First-principles data

We ran r2SCAN+U+rVV10 on FeSO4·4H2O in P21/c and found that its bulk modulus is 39 GPa.
When Bi2O2(SO3) in P1 is calculated with r²SCAN, the bulk modulus is 49 GPa.
When orthorhombic BiMg2N in Imma, #74 is calculated with r2SCAN+rVV10, the bulk modulus is 76 GPa.
We ran r2SCAN+rVV10 on tetragonal ordered AlSb0.5As0.5 in I-42d, #122 and found that its bulk modulus is 66 GPa.
We ran r²SCAN on monoclinic ordered Ba0.75Sr0.25I2 in Pm, #6 and found that its bulk modulus is 20 GPa.
When cubic Mg3NF3 in Pm-3m, #221 is calculated with r²SCAN, the bulk modulus is 120 GPa.
We ran r²SCAN on orthorhombic ZnSO4 (zinc sulfate) in Pnma, #62 and found that its bulk modulus is 80 GPa.
We ran r²SCAN on VW3 in Fm-3m and found that its bulk modulus is 291 GPa.
When rhombohedral InSbTe3 in R3m, #160 is calculated with r2SCAN+rVV10, the bulk modulus is 31 GPa.
When triclinic Cu2MgP2O8 in P-1, #2 is calculated with r2SCAN+U, the bulk modulus is 113 GPa.
When tetragonal NbTa4GeB2 in I4/mcm, #140 is calculated with r²SCAN, the bulk modulus is 245 GPa.
When rhombohedral GeAs (germanium arsenide) in R3m, #160 is calculated with r²SCAN, the bulk modulus is 27 GPa.
We ran r²SCAN on orthorhombic RhNiGe2 in Pmc21, #26 and found that its bulk modulus is 162 GPa.
When nickelskutterudite (NiAs3) in Im-3 is calculated with r²SCAN, the bulk modulus is 104 GPa.
When NiWO4 (P2/c) is measured, the bulk modulus is 137 GPa (monoclinic wolframite, powder, high-pressure synchrotron XRD). When wolframite nickel tungstate is calculated with r²SCAN, the bulk modulus is 175 GPa.
We ran r2SCAN+rVV10 on NaLiZnTe2 in P2/m and found that its bulk modulus is 29 GPa.
When orthorhombic BaY2F8 (BYF) in I222, #23 is calculated with r²SCAN, the bulk modulus is 97 GPa.
We ran r²SCAN on cubic CrCu6O8 in Fm-3m, #225 and found that its bulk modulus is 159 GPa.
When tetragonal Al3Fe4Si in P4/mmm, #123 (nonmagnetic calculation) is calculated with r²SCAN, the bulk modulus is 214 GPa.
We ran r²SCAN on monoclinic Ni2Th4C5 in P2/m, #10 and found that its bulk modulus is 152 GPa.
When hexagonal Ga3Ti2Hf3 in P63/mcm, #193 is calculated with r²SCAN, the bulk modulus is 129 GPa.
When PdAg4Au7 in P-1 is calculated with r²SCAN, the bulk modulus is 139 GPa.
In the lab, InTe (I4/mcm) shows a bulk modulus of 28.7 GPa (high-pressure diffraction). We ran r²SCAN on tetragonal InTe in I4/mcm and found that its bulk modulus is 23 GPa.
We ran r²SCAN on cubic SnF3 in Fm-3m, #225 and found that its bulk modulus is 55 GPa.
We ran r²SCAN on CeTiGe in I4/mmm and found that its bulk modulus is 73 GPa.
When itsiite (CaBa2Si4B2O14) is calculated with r²SCAN, the bulk modulus is 94 GPa.
When monoclinic CuC2H3PO3·H2O in P21/c, #14 is calculated with r2SCAN+U+rVV10, the bulk modulus is 23 GPa.
When orthorhombic GaNa5F8 in Cmmm, #65 is calculated with r²SCAN, the bulk modulus is 36 GPa.
When orthorhombic Ti3SiC in Cmcm, #63 is calculated with r²SCAN, the bulk modulus is 174 GPa.
We ran r²SCAN on monoclinic ScY7O12 in C2/c, #15 and found that its bulk modulus is 151 GPa.
When hexagonal SnIrLa in P-62m, #189 is calculated with r²SCAN, the bulk modulus is 112 GPa.
We ran r²SCAN on ilmenite NaBiO3 in R-3 and found that its bulk modulus is 68 GPa.